Computed values

* K2ZrBr2Cl4 (C2/m): r2SCAN+rVV10 volume 29.1 Å³ per atom
* rock-salt YS (Fm-3m): r2SCAN+rVV10 volume 20.9 Å³ per atom [expt.: volume 20.65 Å³/atom (diffraction)]
* Cs2Ta3SnSb4 (R-3m): r2SCAN+rVV10 volume 30.4 Å³ per atom
* Ba₂Ca₂Bi₂O (No. 139): r2SCAN+rVV10 volume 31.0 Å³ per atom
* YCuC (No. 131): r2SCAN volume 15.8 Å³ per atom
* K2Ru3Rh3P5 (I-4m2): r2SCAN+rVV10 volume 18.2 Å³ per atom
* HgInGaS₄ (No. 82): r2SCAN+rVV10 volume 24.2 Å³ per atom
* cesium azide (No. 62): r2SCAN+rVV10 volume 23.1 Å³ per atom